Computed values

[PET-OMat-S (machine-learned potential)] cubic CNb: V/N = 11.4 Å³ per atom [measured: volume = 11.16 Å³/atom (diffraction)]
[r2SCAN meta-GGA] F6RhSr in R-3, rhombohedral: V/N = 15.5 Å³ per atom
[PET-OMat-S (machine-learned potential)] NZr2 in P-3m1, trigonal: V/N = 16.4 Å³ per atom
[GGA-PBEsol] Ag2HgSiTe4 in I-42m, tetragonal: V/N = 30.6 Å³ per atom